Simulation summary

chromium disilicide in P6₄22 by DFT-PBE → lattice constant a 4.405 Å, lattice constant c 6.361 Å, density 5.042 g/cm³, mean distance to the nearest neighbour 2.471 Å, shortest distance from Cr to its first shell of neighbours 2.473 Å, longest distance from Cr to its first shell of neighbours 2.547 Å [measured: a = 4.42 Å (γ hP9), density 4910 kg/m³ (C40)]
Nb₄CN₃ in Imm2, +1.2% uniaxial strain along [010] by DFT-PBEsol → lattice constant a 2.951 Å, lattice constant b 11.52 Å, lattice constant c 5.108 Å, density 8.138 g/cm³, mean distance to the nearest neighbour 2.227 Å, shortest distance from C to its first shell of neighbours 2.224 Å
Sr2CaTi3O9 in P4/mmm, at 4.5 GPa by DFT-PBEsol → lattice constant a 3.850 Å, lattice constant c 11.54 Å, density 4.881 g/cm³, mean distance to the nearest neighbour 2.078 Å
EuNi₂Ge₄ in Fddd by PBE+U → lattice constant a 5.365 Å, lattice constant b 9.716 Å, lattice constant c 21.95 Å
Li₃BiCo₂O₆ in C2/m by PBE+U → lattice constant a 5.373 Å, lattice constant b 9.337 Å, lattice constant c 5.248 Å, β of the conventional cell 109.3 °
Nb₂WMoSe₈ in Imm2, +2% biaxial strain in the (010) plane by PBE+D3(BJ) → lattice constant a 3.416 Å, lattice constant b 25.07 Å, lattice constant c 5.918 Å, density 7.193 g/cm³, mean distance to the nearest neighbour 2.575 Å, shortest distance from W to its first shell of neighbours 2.553 Å
ZrPdSi₂ in Pmn2₁, -1% uniaxial strain along [001] by DFT-PBEsol → lattice constant a 4.009 Å, lattice constant b 5.861 Å, lattice constant c 5.220 Å, density 6.872 g/cm³, mean distance to the nearest neighbour 2.559 Å, shortest distance from Si to its first shell of neighbours 2.502 Å
TaNbAsP in Imm2, -1.2% biaxial strain in the (010) plane by DFT-r2SCAN → lattice constant a 3.336 Å, lattice constant b 3.441 Å, lattice constant c 11.46 Å, density 9.585 g/cm³, mean distance to the nearest neighbour 2.543 Å, shortest distance from Ta to its first shell of neighbours 2.508 Å
GeSi3 in Fmm2 by DFT-PBEsol → lattice constant a 3.884 Å, lattice constant b 9.452 Å, lattice constant c 9.566 Å, density 2.967 g/cm³, mean distance to the nearest neighbour 2.365 Å, shortest distance from Ge to its first shell of neighbours 2.387 Å
PbCdS₂ in R3m, at 6 GPa by DFT-PBE → lattice constant a 4.032 Å, lattice constant c 46.03 Å, density 5.899 g/cm³, mean distance to the nearest neighbour 2.577 Å, shortest distance from Pb to its first shell of neighbours 2.723 Å, longest distance from Pb to its first shell of neighbours 2.903 Å
Fe₅Pt₃Ni₂ in P4/mmm by DFT-PBEsol → lattice constant a 2.632 Å, lattice constant c 17.96 Å, density 13.11 g/cm³, mean distance to the nearest neighbour 2.558 Å
HfO2 in P42/nmc, +0.5% uniaxial strain along [001] by DFT-PBE → lattice constant a 3.587 Å, lattice constant c 5.255 Å, density 10.34 g/cm³, mean distance to the nearest neighbour 2.062 Å, shortest distance from O to its first shell of neighbours 2.062 Å, longest distance from O to its first shell of neighbours 2.062 Å [measured: unstrained HfO2 (phase not stated): density 10.2 g/cm³]
GeSi13 in Cm by DFT-PBEsol → lattice constant a 12.78 Å, lattice constant b 3.856 Å, lattice constant c 11.56 Å, density 2.566 g/cm³, mean distance to the nearest neighbour 2.355 Å, β of the conventional cell 95.75 °
CrNbS₄ in Cmmm, -2% uniaxial strain along [001] by DFT-PBEsol → lattice constant a 8.073 Å, lattice constant b 8.184 Å, lattice constant c 3.290 Å, density 4.174 g/cm³, mean distance to the nearest neighbour 2.319 Å, shortest distance from Cr to its first shell of neighbours 2.274 Å
Nb₃Al₅ in Pmmm, -1.5% biaxial strain in the (001) plane by DFT-PBEsol → lattice constant a 3.779 Å, lattice constant b 3.962 Å, lattice constant c 8.421 Å, density 5.449 g/cm³, mean distance to the nearest neighbour 2.723 Å, shortest distance from Al to its first shell of neighbours 2.691 Å
hexagonal gadolinium chloride, -1% uniaxial strain along [0001] by DFT-PBEsol → lattice constant a 7.357 Å, lattice constant c 4.004 Å, density 4.664 g/cm³, mean distance to the nearest neighbour 2.780 Å, shortest distance from Gd to its first shell of neighbours 2.780 Å, longest distance from Gd to its first shell of neighbours 2.916 Å [measured: unstrained GdCl3 (Y(OH)3 type, P63/m): a = 7.363, c = 4.105 Å (298 K); unstrained GdCl3 (hexagonal, P63/m): density 4.52 g/cm³ (273 K)]
MnFeCo₂ in P2/m by DFT-PBE → lattice constant a 2.476 Å, lattice constant b 4.020 Å, lattice constant c 4.710 Å, density 8.208 g/cm³, mean distance to the nearest neighbour 2.454 Å, β of the conventional cell 99.31 °
NaMnAs in P4/nmm, +2.4% biaxial strain in the (110) plane by DFT-PBEsol → lattice constant a 4.057 Å, lattice constant c 7.194 Å, density 4.289 g/cm³, mean distance to the nearest neighbour 2.668 Å, shortest distance from Na to its first shell of neighbours 3.017 Å, longest distance from Na to its first shell of neighbours 3.621 Å [measured: unstrained NaMnAs (Cu2Sb type, P4/nmm): density 4.09 g/cm³ (measured density); unstrained NaMnAs (P4/nmm): a = 4.206, c = 7.077 Å (neutron powder diffraction)]
Mg₃MnV₈O₁₆ in Cm by PBE+U → lattice constant a 10.55 Å, lattice constant b 6.053 Å, lattice constant c 10.56 Å, β of the conventional cell 110.0 °
Mg₂GeSiN₄ in Pc by DFT-PBEsol → lattice constant a 5.087 Å, lattice constant b 5.388 Å, lattice constant c 8.278 Å, density 3.802 g/cm³, mean distance to the nearest neighbour 1.843 Å, β of the conventional cell 127.8 °
TiSiO4 in C2/m, -1.5% uniaxial strain along [010] by DFT-r2SCAN → lattice constant a 9.635 Å, lattice constant b 3.645 Å, lattice constant c 7.298 Å, density 3.900 g/cm³, mean distance to the nearest neighbour 1.804 Å, shortest distance from Ti to its first shell of neighbours 1.861 Å
Y₅CoSn₃ in P6₃/mcm by DFT-PBE → lattice constant a 9.093 Å, lattice constant c 6.589 Å
D023 ZrAl3 in I4/mmm, at 7.5 GPa by DFT-r2SCAN → lattice constant a 3.921 Å, lattice constant c 16.85 Å, density 4.415 g/cm³, mean distance to the nearest neighbour 2.774 Å, shortest distance from Al to its first shell of neighbours 2.773 Å, longest distance from Al to its first shell of neighbours 2.952 Å [measured: ZrAl3 (tetragonal, I4/mmm) at ambient pressure: density 4.1 g/cm³; ZrAl3 (D0_23, I4/mmm) at ambient pressure: a = 4.007, c = 17.286 Å]
Sb2WO6 in Aea2 by DFT (LDA) → lattice constant a 5.290 Å, lattice constant b 16.57 Å, lattice constant c 5.368 Å, density 7.389 g/cm³, mean distance to the nearest neighbour 1.925 Å, shortest distance from W to its first shell of neighbours 1.800 Å [measured: Sb2WO6 (tungstibite, P21212): density 6.9 g/cm³ (single crystal)]
CaAgVF₆ in P3̄1c by PBE+U → lattice constant a 5.711 Å, lattice constant c 9.582 Å
niobium diselenide in P6₃/mmc by PBE+D3(BJ) → lattice constant a 3.424 Å, lattice constant c 12.17 Å, density 6.742 g/cm³, mean distance to the nearest neighbour 2.593 Å, shortest distance from Se to its first shell of neighbours 2.593 Å, longest distance from Se to its first shell of neighbours 2.593 Å [measured: a = 3.446, c = 12.55 Å (2H), density 6.3 g/cm³ (2H)]
Ga₄Se₃S in R3m, -1.6% biaxial strain in the (0001) plane by PBE+D3(BJ) → lattice constant a 3.669 Å, lattice constant c 47.54 Å, density 4.925 g/cm³, mean distance to the nearest neighbour 2.424 Å, shortest distance from Se to its first shell of neighbours 2.447 Å, longest distance from Se to its first shell of neighbours 2.448 Å
CoNiZnSn in P4mm, -1.2% biaxial strain in the (001) plane by DFT-PBE → lattice constant a 3.069 Å, lattice constant c 5.840 Å, density 9.107 g/cm³, mean distance to the nearest neighbour 2.592 Å, shortest distance from Zn to its first shell of neighbours 2.574 Å, longest distance from Zn to its first shell of neighbours 3.069 Å
Ga₃Al₂As₃Sb₂ in I4̄m2, -0.75% uniaxial strain along [110] by DFT-PBE → lattice constant a 4.193 Å, lattice constant c 29.69 Å, density 4.654 g/cm³, mean distance to the nearest neighbour 2.544 Å, shortest distance from As to its first shell of neighbours 2.518 Å, longest distance from As to its first shell of neighbours 2.522 Å
As₂AlB₃N₆ in P3m1, at 8 GPa by PBE+D3(BJ) → lattice constant a 2.636 Å, lattice constant c 19.06 Å, density 4.245 g/cm³, mean distance to the nearest neighbour 1.710 Å, shortest distance from As to its first shell of neighbours 1.852 Å, longest distance from As to its first shell of neighbours 2.016 Å
Sc₃CoBC₃ in Cm, +0.75% uniaxial strain along [100] by DFT-PBE → lattice constant a 13.10 Å, lattice constant b 3.395 Å, lattice constant c 4.434 Å, density 4.303 g/cm³, mean distance to the nearest neighbour 1.882 Å, shortest distance from Co to its first shell of neighbours 2.090 Å
LaSb₅O₁₂ in R3̄m by DFT-PBEsol → lattice constant a 7.320 Å, lattice constant c 16.50 Å, density 6.115 g/cm³, mean distance to the nearest neighbour 2.030 Å [measured: a = 7.271, c = 16.467 Å (single crystal, 295 K, single-crystal XRD)]